Calculated properties

With HSE03, we obtain for Sc3AlN4 in Pmmn a computed smallest valence-to-conduction band gap at the same k-point of 1.141 eV. With HISS, we obtain for the (1 0 0) face of ScCuSSe in C2/m (12.4 Å film) a computed smallest valence-to-conduction band gap at the same k-point of 2.119 eV. With HSE06+D3, we obtain for a 2D slab of HgTeSe2 in C2/m (3 layers) a computed smallest valence-to-conduction band gap at the same k-point of 1.268 eV. Calculations on the (1 1 0) face of Cs5AuBr4 in I4/mmm (14.4 Å film) with HSE12 yield a computed smallest valence-to-conduction band gap at the same k-point of 3.702 eV. Calculations on the (0 1 0) face of Sc3GaN4 in C2/m (6.2 Å film) with HSE12+SOC yield a computed smallest valence-to-conduction band gap at the same k-point of 2.864 eV. With HSE06 hybrid DFT, we obtain for the (1 0 0) face of MgCdZnTe3 in Imm2 (8.9 Å film) a computed smallest valence-to-conduction band gap at the same k-point of 2.575 eV. With HISS+SOC, we obtain for the (0 1 0) face of CdZn2STe2 in Imm2 (12.8 Å film) a computed smallest valence-to-conduction band gap at the same k-point of 2.094 eV. Calculations on the (110) surface of AlN in P42/mnm (5.6 Å film) with HSE06 hybrid DFT yield a computed smallest valence-to-conduction band gap at the same k-point of 3.203 eV. In the lab, AlN (F-43m) shows a smallest direct gap of 5.93 eV (film, spectroscopic ellipsometry). Calculations on Rb2PdH4 in P42/mnm with DFT (PBEsol) yield a computed smallest valence-to-conduction band gap at the same k-point of 3.084 eV. Calculations on CuBO2 in I-42d with DFT-LDA yield a computed smallest valence-to-conduction band gap at the same k-point of 0.981 eV. With HSE06 hybrid DFT, we obtain for the (0 0 1) face of InSb in P42/mnm (11.6 Å film) a computed smallest valence-to-conduction band gap at the same k-point of 0.769 eV. Experimentally, bulk InSb (F-43m) has a band gap of 0.16 eV. With r2SCAN meta-GGA, we obtain for the (1 0 0) face of Ag2SnS2Te in Cmc21 (18.4 Å film) a computed smallest valence-to-conduction band gap at the same k-point of 1.029 eV. With HSE06 hybrid DFT, we obtain for the (010) surface of CsRbPdS2 in Imm2 (11.0 Å film) a computed smallest valence-to-conduction band gap at the same k-point of 1.845 eV. With HSE06 hybrid DFT, we obtain for the (11-20) face of Pb3Sn2S2Se3 in R3m (6.3 Å film) (remark: doubtful: the cells may differ in a second way, such as a distortion that only some of them made, so their differences needn't come from the stated change) a computed smallest valence-to-conduction band gap at the same k-point of 1.086 eV. With WC, we obtain for the (0 1 0) face of Y2ScAlO6 in P21/c (5.5 Å film) a computed smallest valence-to-conduction band gap at the same k-point of 3.443 eV. Calculations on FrLi2As in Pmmn with HISS yield a computed smallest valence-to-conduction band gap at the same k-point of 1.165 eV. With HSE06 hybrid DFT, we obtain for the (11-20) face of CsNaPH in P3m1 (10.2 Å film) a computed smallest valence-to-conduction band gap at the same k-point of 1.650 eV. Calculations on the (1 0 0) face of NaHgPS4 in I-4 (6.3 Å film) with HSE06 hybrid DFT yield a computed smallest valence-to-conduction band gap at the same k-point of 3.421 eV. With DFT (PBEsol), we obtain for the (1 1 0) face of chalcopyrite AgInSe2 (4.3 Å film) a computed smallest valence-to-conduction band gap at the same k-point of 1.955 eV. Experiment gives bulk AgInSe2 (chalcopyrite, I-42d) a band gap of 1.24 eV (direct). With optB88-vdW, we obtain for Li5NBr2 in Immm a computed smallest valence-to-conduction band gap at the same k-point of 2.470 eV. Calculations on Ba2BiNbO6 in C2/m with DFT (PBEsol) yield a computed smallest valence-to-conduction band gap at the same k-point of 2.041 eV. Experiment gives Ba2BiNbO6 (double perovskite, R-3) a smallest direct gap of 3.24 eV (film, UV-vis transmission and reflection). Calculations on the (1 0 0) face of MgAg2SiTe4 in I-42m (9.4 Å film) with HSE06 hybrid DFT (remark: doubtful: the cells may differ in a second way, such as a distortion that only some of them made, so their differences needn't come from the stated change) yield a computed smallest valence-to-conduction band gap at the same k-point of 1.323 eV. Calculations on the (0 1 0) face of MgCdSeTe in Cc (17.6 Å film) with optB86b-vdW yield a computed smallest valence-to-conduction band gap at the same k-point of 1.670 eV. With rev-vdW-DF2, we obtain for the (1 0 0) face of CdZn4SeTe4 in Imm2 (8.6 Å film) a computed smallest valence-to-conduction band gap at the same k-point of 1.691 eV. Calculations on the (0 1 0) face of MgCdZn2Se4 in Cm (6.2 Å film) with r2SCAN meta-GGA yield a computed smallest valence-to-conduction band gap at the same k-point of 2.429 eV. Calculations on W2S3Te in C2/m with r²SCAN-L yield a computed smallest valence-to-conduction band gap at the same k-point of 1.434 eV. Calculations on the (110) surface of Tl4InBr5 in I4/m (22.0 Å film) with HSE06 hybrid DFT yield a computed smallest valence-to-conduction band gap at the same k-point of 2.708 eV. Calculations on the (0 1 0) face of In3BAs2Sb2 in Cm (8.4 Å film) with HSE06 hybrid DFT yield a computed smallest valence-to-conduction band gap at the same k-point of 1.497 eV. With HSE06 hybrid DFT, we obtain for the (1 0 0) face of Hg3STe2 in I-4m2 (6.7 Å film) a computed smallest valence-to-conduction band gap at the same k-point of 1.141 eV. With r2SCAN meta-GGA, we obtain for ZnMoO4 in P21/c a computed smallest valence-to-conduction band gap at the same k-point of 4.619 eV. In experiments on ZnMoO4 (wolframite, P2/c), the band gap is 3.22 eV. With HSE06+D3(BJ), we obtain for a 2D slab of W4MoS7Se3 in Cm (2 layers) a computed smallest valence-to-conduction band gap at the same k-point of 2.003 eV. With HSE06+D3(BJ), we obtain for a sheet of In8Te2Se3S3 in Cm (2 layers) a computed smallest valence-to-conduction band gap at the same k-point of 1.675 eV and a hole effective mass mh* harmonically averaged over directions of 0.323 m_0.